DFT results

GeSe2 (P-3m1) | optB88-vdW | electronic density of states near the Fermi level (within about 0.2 eV) 0.318 states/eV per atom | Fermi-surface average of v_F 3.018 10⁵ m/s
Ru2LaKO6 (P4/mmm, #123) | PBEsol | lattice parameter a 3.950 Å | length of lattice vector c 7.640 Å | ρ 6.635 g/cm³ | mean nearest-neighbour distance 2.091 Å | shortest K–neighbor distance in the first coordination shell 2.793 Å | largest K–ligand distance in the first coordination shell 2.906 Å
MgZn6Se7 (R3m) | PBE | volume per atom 24 Å³ per atom
ZnNi2La (P63/mmc, #194), -2.4% (0001) biaxial strain | PBEsol | volume per atom 15 Å³ per atom
AlN, using the GaN cell parameters | PBE0 | calculated minimum direct energy gap 5.341 eV; vs experiment: unstrained AlN (2H, P63mc): band gap = 6.2 eV (direct)
Ga12Gd4Mg (Im-3m, #229) | PBE+U | formation energy from the elements -0.5 eV atom⁻¹
ferroelectric TaLiO3, +1% strain applied along the [11-20] axis | PBEsol | length of lattice vector c 13.74 Å | ρ 7.397 g/cm³ | mean nearest-neighbour distance 1.947 Å | shortest O–neighbor distance in the first coordination shell 1.921 Å | largest O–ligand distance in the first coordination shell 2.303 Å | average strain perpendicular to the loading direction -0.192 %; vs experiment: unstrained TaLiO3 (R3c): c = 13.784 Å (298 K), density = 7450 kg/m³ (single crystal, trigonal 3m)
InGaAl2O6 (R3), +2% biaxial strain in the (0001) plane, other dimensions held | PBE | conduction-band effective mass 0.26 m_0
Pb5S4Se (C2/m), +3% biaxial strain in the (001) plane, other dimensions held | PBE | elastic strain energy 17.45 meV/atom | average of the two in-plane principal stresses (tension taken as positive) 3.239 GPa
Ge4SSeTe2 (Pm, #6) | r²SCAN+rVV10 | calculated minimum direct energy gap 0.833 eV
In2CuLiS4 (I-4, #82) | PET-OMAD-S (machine-learned potential) | formation energy from the elements -0.7 eV atom⁻¹
SbGaSe2Te (Cm) | rev-vdW-DF2 | volume per atom 26 Å³ per atom
Re2YSiC (Cmcm, #63), +1% strain applied along the [001] axis | r2SCAN | volume per atom 16 Å³ per atom
AuZn2 (I4/mmm), on the lattice of AuCu2 | PBEsol | electronic density of states near the Fermi level (within about 0.2 eV) 0.195 states/eV per atom | Fermi-surface average of v_F 12.51 10⁵ m/s
SnCaLi (P-6m2, #187) | AM05 | formation energy from the elements -0.6 eV atom⁻¹
MgFeTe2 (P3m1) | PET-OMat-S (machine-learned potential) | volume per atom 32 Å³ per atom
SnGeO4 (Cmmm, #65), +2% (001) biaxial strain, out-of-plane dimension fixed | LDA | elastic strain energy 11.24 meV/atom | average of the two in-plane principal stresses (tension taken as positive) 8.084 GPa
Fe4MnNb (P-6m2, #187), +3% (0001) biaxial strain | PET-OMat-S (machine-learned potential) | elastic strain energy 15.80 meV/atom | average of the two in-plane principal stresses (tension taken as positive) 6.604 GPa
B6O (R-3m), +1.6% uniaxial strain along [1-100], other dimensions held | PBEsol | lowest zone-centre optic mode frequency (negative when imaginary) 369.0 cm^-1 | orientationally averaged electronic relative permittivity ε_r,∞ 5.837 | directionally averaged long-wavelength refractive index 2.416
Ba2H3NO6 (P-62m) | HSE06 | calculated band gap E_g 4.6 eV
Au4N3Br3 (C2, #5) | PBE | average distance from the Br site to its first coordination shell 2.748 Å
Al2LuYO6 (P-3m1, #164), +2% (0001) biaxial strain, out-of-plane dimension fixed | PBE | calculated minimum direct energy gap 3.748 eV
NbP (I41md, #109), +1% (001) biaxial strain | MACE-MPA-0 (machine-learned potential) | lowest zone-centre optic mode frequency (negative when imaginary) 133.5 cm^-1
rocksalt CrN (Fm-3m, #225), -3% axial strain along [111] at fixed cross-section | PBE (remark: not the ground state) | Fermi-surface average of v_F 2.281 10⁵ m/s | degree of spin polarisation around E_F 67.71 % | largest atomic spin magnetic moment 2.286 μB | uniaxial normal stress (compression negative) -8.573 GPa; vs experiment: unstrained CrN (Fm-3m): ordered moment = 2.4 μB (for Cr, in the orthorhombic phase below the Néel point, by neutron diffraction)